First-principles data

Q: What does SevenNet-l3i5 (machine-learned potential) give for Sn2GeSi in Cm?
A: The volume is 28.1 Å³ per atom.

Experimentally, Ca3SnO (Pm-3m) has a volume of 22.59 Å³/atom (diffraction).
Q: What does PBEsol give for antiperovskite Ca3SnO in Pm-3m?
A: The volume is 21.8 Å³ per atom.

Q: What does PBE give for Al7P3Sb4 in C2, no. 5?
A: The volume is 25.7 Å³ per atom.

Q: What does rev-vdW-DF2 give for MnFeP2S6 in C2?
A: The volume is 19.0 Å³ per atom.

Measurements on Ti3Ag (P4/mmm) find a volume of 17.31 Å³/atom (diffraction).
Q: What does PBEsol give for Ti3Ag in Pm-3m?
A: The volume is 16.4 Å³ per atom.

Task: estimate the r²SCAN result for ZnInAlO4 in Imma, no. 74.
Answer: volume 11.1 Å³ per atom

Task: estimate the SevenNet-0+D3(BJ) (machine-learned potential) result for Bi3SbTe6 in Pm, no. 6.
Answer: volume 33.0 Å³ per atom

Q: What does rev-vdW-DF2 give for Fe2SSe in P4mm, no. 99?
A: The volume is 17.0 Å³ per atom.